Simulation summary

| Crystal | Symmetry | System | Method | Remark | Result | measured |
|---|---|---|---|---|---|---|
| Al1 B2 N4 Sc1 | No. 1 | P1-ordered, unlike-pair fraction 67% | LDA | doubtful: it includes the strain energy of another functional's geometry | energy of formation -1.56 eV/atom | - |
| iron copper platinum boride (Fe2CuPtB4) | No. 6 | - | MACE-MPA-0 (machine-learned potential) | - | lowest optical phonon at the zone centre (negative if imaginary) 94.56 cm⁻¹ | - |
| alpha-GeTe | R3m | +1.6% biaxial strain in the (11-20) plane | PET-OMat-S (machine-learned potential) | - | volume 29.0 Å³/atom | unstrained GeTe (Fm-3m): volume 27.27 Å³/atom (diffraction) |
| O1 Sr1 Te1 Zn1 | No. 63 | - | revPBE+D3(BJ) | - | mean electron mass 0.19 m_e | - |